{"compound": "3R-tungsten disulphide", "system": "2D form, 1-layer-thick film", "method": "vdW-DF", "VBM depth below vacuum [eV]": 5.79, "experimental value": "WS2 (R3m): ionisation energy 5.74 eV (film, 1 layer)"}
{"compound": "rhombohedral SnSb2Te4", "space_group": "R-3m", "system": "2D form, layer count 2", "method": "PBE", "VBM depth below vacuum [eV]": 4.67}
{"compound": "monoclinic W2MoS3Se3", "space_group": "Cm", "system": "2D form, layer count 2", "method": "PBE+D3(BJ)", "remark": "doubtful", "VBM depth below vacuum [eV]": 5.36}
{"compound": "rock-salt SrTe", "space_group": "Fm-3m", "system": "(110) surface, 11.7 Å film", "method": "PBEsol", "VBM depth below vacuum [eV]": 4.04}
{"compound": "trigonal Al2PAs (11-20) surface", "space_group": "P3m1", "system": "9.8 Å thick film", "method": "PBE", "VBM depth below vacuum [eV]": 5.71}
{"compound": "orthorhombic boron arsenide (BAs)", "space_group": "Fmm2", "system": "2D form, layer count 4", "method": "LDA", "VBM depth below vacuum [eV]": 4.78}
{"compound": "rhombohedral Cd4SSeTe2 (11-20) surface", "space_group": "R3m", "system": "4.4 Å thick film", "method": "PBEsol", "VBM depth below vacuum [eV]": 5.59}
{"compound": "hieratite (potassium silicofluoride)", "system": "(110) slab, 11.7 Å thick film", "method": "HSE06@PBE", "VBM depth below vacuum [eV]": 10.13}
{"compound": "ferroelectric sodium nitrite (010) surface", "system": "13.5 Å thick film", "method": "MS2", "VBM depth below vacuum [eV]": 6.59}
{"compound": "rutile germanium oxide (101) surface", "system": "12.1 Å thick film", "method": "PBE", "VBM depth below vacuum [eV]": 7.24}
{"compound": "HgGeBr5Cl", "system": "2D form", "method": "HSE06@PBE", "remark": "doubtful", "VBM depth below vacuum [eV]": 7.61}
{"compound": "rhombohedral B4N3P", "space_group": "R-3m", "system": "2D form, layer count 2", "method": "r2SCAN+D3(BJ)", "VBM depth below vacuum [eV]": 6.23}
{"compound": "orthorhombic germanium monotelluride (GeTe)", "space_group": "Pnma", "system": "(001) slab, 8.5 Å thick film", "method": "PBEsol", "VBM depth below vacuum [eV]": 4.68}
{"compound": "gamma-gallium(II) selenide", "space_group": "R3m", "system": "2D form, layer count 3", "method": "r²SCAN", "remark": "doubtful", "VBM depth below vacuum [eV]": 5.55, "experimental value": "GaSe (P-6m2): ionisation energy 5.4 eV (ultraviolet photoemission in ultrahigh vacuum)"}
{"compound": "La2O2Se", "space_group": "P-3m1", "system": "(11-20) surface, 6.1 Å film", "method": "PBE+D3(BJ)", "VBM depth below vacuum [eV]": 3.83}
{"compound": "rhombohedral chromium silicon telluride (CrSiTe3)", "space_group": "R-3", "system": "2D form, 1-layer-thick film", "method": "PBE", "VBM depth below vacuum [eV]": 4.85}
{"compound": "bronze-phase titania (001) surface", "system": "12.7 Å thick film", "method": "LAK", "VBM depth below vacuum [eV]": 7.31, "experimental value": "TiO2 (P42/mnm): ionisation energy 7.36 eV (single crystal, (001) face, photoelectron spectroscopy)"}
{"compound": "orthorhombic Sr3P4 (010) surface", "space_group": "Fdd2", "system": "8.6 Å thick film", "method": "optB88-vdW", "VBM depth below vacuum [eV]": 3.38}
{"compound": "PbTiBr6", "space_group": "R3", "system": "sheet, 2 layers", "method": "rSCAN", "remark": "doubtful", "VBM depth below vacuum [eV]": 7.23}
{"compound": "Hf3SnS6Se2", "system": "2D form", "method": "PBEsol", "VBM depth below vacuum [eV]": 6.06}
{"compound": "orthorhombic Cd3SSeTe (010) surface", "space_group": "Imm2", "system": "8.9 Å thick film", "method": "PW91", "VBM depth below vacuum [eV]": 5.48}
{"compound": "ilmenite zinc metastannate (0001) surface", "system": "4.8 Å thick film", "method": "WC", "VBM depth below vacuum [eV]": 6.59}
{"compound": "rhombohedral magnesium indium selenide (MgIn2Se4)", "space_group": "R-3m", "system": "2D form, layer count 2", "method": "PBEsol+D3", "VBM depth below vacuum [eV]": 5.27}
{"compound": "rhombohedral GeSb2Se2Te2", "space_group": "R3m", "system": "2D form, 1-layer-thick film", "method": "HSE06", "remark": "doubtful: the step to a band edge, which was taken from another method's bands, may not hold here", "VBM depth below vacuum [eV]": 5.92}